Computed values

With HISS, we obtain for the (010) surface of dicopper tin trisulfide (Cu2SnS3) in Fdd2, #43 (slab thickness = 11.4 Å) an electron affinity (EA) of 4.55 eV.
With LDA, we obtain for the (110) surface of CaScHf2N4 in Imma (4.6 Å film) (remark: doubtful: it includes the strain energy of another functional's geometry) a surface energy per unit area of 1.72 J m⁻².
With r2SCAN, we obtain for a neutral Zr-on-Al antisite in Al2RhZr6 in P-62m, #189 (27-atom simulation cell) an average displacement of first-nearest-neighbor atoms away from the defect site of 0.053 Å and a maximum host-atom displacement of 0.082 Å.
With BEEF-vdW, we obtain for a sheet of ZrSn2PtSe8 in C2 (1 layer) a theoretical direct gap Eg,dir of 0.794 eV.
With HSE06, we obtain for Ni5Si2 in Cccm, #66 (remark: doubtful: it includes the strain energy of another functional's geometry) a heat of formation of -0.44 eV/atom. Experiment gives Ni5Si2 (P321) a formation enthalpy of -72 kcal/mol, or -0.446 eV/atom (298 K).
Calculations on AlB2-type chromium diboride with optB88-vdW yield a DOS near EF (about ±0.4 eV) of 0.668 states/eV per atom, a spin polarization near EF of 43.74 % and a maximum spin magnetic moment on a single atom of 1.402 Bohr magnetons. As measured, CrB2 (P6/mmm) has an ordered moment of 0.5 μB (hexagonal C32 (AlB2-type), single crystal, for Cr, neutron scattering).
With HSE12, we obtain for the (110) surface of Hg2MgSSe2 in Cmc2_1, #36 (slab thickness = 12.6 Å) a theoretical direct gap Eg,dir of 2.153 eV.
With PBEsol, we obtain for Sn3Sc8GeN2 in Amm2, #38 a mean atomic volume of 19.4 Å3/atom.
With mTASK, we obtain for AgZrHfMg in P4mm, #99 a DOS near EF (about ±0.2 eV) of 0.311 states/eV per atom and a mean carrier speed at the Fermi energy of 5.891 10⁵ m/s.
With r2SCAN+SOC, we obtain for the (101) surface of CuAg9 in P4/m, #83 (slab thickness = 10.1 Å) a theoretical bandgap of 0.00 eV.
With LDA, we obtain for BaMgAuAg in R3m (remark: doubtful: it includes the strain energy of another functional's geometry) a heat of formation of -0.44 eV/atom.
With r2SCAN+SOC, we obtain for the (100) surface of PdTi5 in Cmmm, #65 (slab thickness = 4.4 Å) a DOS near EF (about ±0.2 eV) of 1.869 states/eV per atom.
Calculations on the (11-20) surface of NiCoFe2 in R3m, #160 (slab thickness = 4.9 Å) with r2SCAN yield a maximum spin magnetic moment on a single atom of 3.217 Bohr magnetons.
Calculations on SnGe2Si9 in Cm, #8 with r2SCAN+rVV10 yield a theoretical max. energy gap near EF of 0.458 eV and a theoretical energy gap between occupied and unoccupied states of 0.458 eV.
Calculations on Ni3Ge2 in R-3m, #166 with HSE06 yield a DOS near EF (about ±0.2 eV) of 0.412 states/eV per atom.
Calculations on the (010) surface of Sc3AsTe in P21/m (7.9 Å film) with HSE06 (remark: doubtful: it includes the strain energy of another functional's geometry) yield a surface energy per unit area of 1.20 J m⁻².